First-principles data

* strontium monotelluride (SrTe) (P6$_3$/mmc): r2SCAN calculated band gap 2.3 eV; vs measured: SrTe (Fm-3m): smallest direct gap 3.6 eV (optical spectroscopy)